Calculated properties

Task: estimate the DD-RSH-CAM with spin-orbit coupling result for BeCdGe2As4 in I-4.
Answer: calculated excess of the smallest direct bandgap over the fundamental bandgap at the DD-RSH-CAM level 0.15 eV

Q: What does r2SCAN+rVV10, without spin-orbit coupling, over all directions give for wurtzite lithium bromide?
A: The CBM effective mass is 0.42 m_0.

Q: What does DFT (r2SCAN) give for the (103) surface plane of LaPdAl3 intermetallic in I4mm, no. 107?
A: The surface energy γ is 1.34 J/m^2.

Q: What does DFT (r2SCAN) give for calcium copper silicide (Ca2Cu3Si5) in Ibam, no. 72?
A: The calculated energy band gap is 0.00 eV.

Q: What does r2SCAN+U give for bismuth iron oxide (Bi5Fe2O12) in C2/m, no. 12 (remark: the magnetic order is undecided)?
A: The largest atomic magnetic moment is 3.93 μB, the μ_0M_s is 0.41 T, the magnitude of the spin polarization at the Fermi level is 96 % and the E(lowest non-FM order) − E(FM) is 0.0 meV per magnetic atom.

Q: What does DFT (r2SCAN) give for Zr2Zn2Al intermetallic in P4/mbm, no. 127?
A: The formation energy from the elements is -0.41 eV/atom.

Q: What does HSEsol give for BiSbTe in Pnma, no. 62?
A: The total magnetic moment per atom is 0.00 μ_B/atom.

Task: estimate the DFT (r2SCAN) result for radium cobalt nickel silicide (Ra2CoNi4Si4) in C2/m, no. 12.
Answer: crystallographic density Dx 6.83 g/cm³, decomposition energy (negative if stable) 29 meV per atom, energy of cohesion 4.52 eV/atom and electronic density of states at the Fermi level N(EF) 0.39 per eV per atom

Task: estimate the DFT (r2SCAN) result for Heusler Fe2MnAl in Fm-3m (no spin).
Answer: formation energy from the elements 0.32 eV/atom

Q: What does r2SCAN with spin-orbit coupling, self-consistent give for Mn11Pd21 intermetallic in P4/mmm, no. 123?
A: The self-consistent r2SCAN magnetocrystalline anisotropy constant K is -0.50 MJ/m³ and the magnetocrystalline anisotropy energy (MAE) per magnetic atom from self-consistent r²SCAN calculations is -0.136 meV.

Q: What does r2SCAN+rVV10 give for potassium lithium sulfide (KLiS) in P4/nmm, no. 129?
A: The K0 is 32 GPa.

Task: estimate the DFT (r2SCAN) result for strontium rhenium oxide (SrReO4) in I4_1/a, no. 88.
Answer: largest atomic magnetic moment 0.32 μB, μ_0M_s 0.00 T and E(lowest non-FM order) − E(FM) -3 meV per magnetic atom

Q: What does DFT (r2SCAN) give for copper indium aluminum selenide (Cu2InAlSe4) in I-4, no. 82?
A: The crystallographic density Dx is 5.27 g/cm³, the decomposition energy (negative if stable) is 4 meV per atom and the energy of cohesion is 3.64 eV/atom.

Q: What does derived from diffusion Monte Carlo on cohesion (with LDA's fixed nodes) and from the RPA on formation and cohesion (on r2SCAN's orbitals) give for BaSrMgTeO6 in F-43m, no. 216?
A: The RPA underestimate of E_coh is 0.04 eV/atom.

Q: What does DFT (r2SCAN) give for Zr4Ir intermetallic in P-42_1c, no. 114?
A: The crystallographic density Dx is 8.50 g/cm³, the decomposition energy (negative if stable) is 187 meV per atom, the energy of cohesion is 6.25 eV/atom and the electronic density of states at the Fermi level N(EF) is 1.34 per eV per atom.

Q: What does DFT (r2SCAN) give for NbZn2Al in P4/mmm?
A: The total magnetic moment per atom is 0.00 μ_B/atom.

Q: What does hybrid DFT (HSE06) give for chalcopyrite MgSiN2 in I-42d?
A: The calculated minimum direct energy gap is 4.96 eV.
When MgSiN2 (Pna21) is measured, the smallest direct gap is 6.35 eV (film, optical transmittance).

Q: What does AFQMC on cohesion (with the RPA's size correction) give for CaMg2(PO4)2 in P-3, no. 147?
A: The atomisation energy per atom calculated with AFQMC is 5.56 eV/atom and the fraction of the cohesive energy due to electron correlation is 32 %.

Q: What does r2SCANh give for Ba2Sc2O5 in Pbam?
A: The calculated minimum direct energy gap is 4.06 eV, the crystallographic density Dx is 5.27 g/cm³ and the decomposition energy (negative if stable) is 20 meV per atom.

Task: estimate the DFT (r2SCAN) result for ScMn3Rh3P4 in P-6m2.
Answer: crystallographic density Dx 6.96 g/cm³, decomposition energy (negative if stable) 14 meV per atom, energy of cohesion 4.87 eV/atom and electronic density of states at the Fermi level N(EF) 0.14 per eV per atom

Q: What does r2SCAN+rVV10 give for hexagonal zinc telluride in P6_3mc, no. 186?
A: The total magnetic moment per atom is 0.00 μ_B/atom.

Task: estimate the DFT (r2SCAN) result for layered antiperovskite Li7O2Br3 in I4/mmm.
Answer: shear modulus μ 28 GPa and modulus of elasticity in tension 68 GPa

Q: What does DFT (r2SCAN) give for Mg4TeSe2S in P-4m2?
A: The K0 is 48 GPa.

Task: estimate the DFT (r2SCAN) result for the (11-22) surface plane of hafnium germanide (Hf5Ge3) in P6_3/mcm, no. 193.
Answer: work function Φ 3.84 eV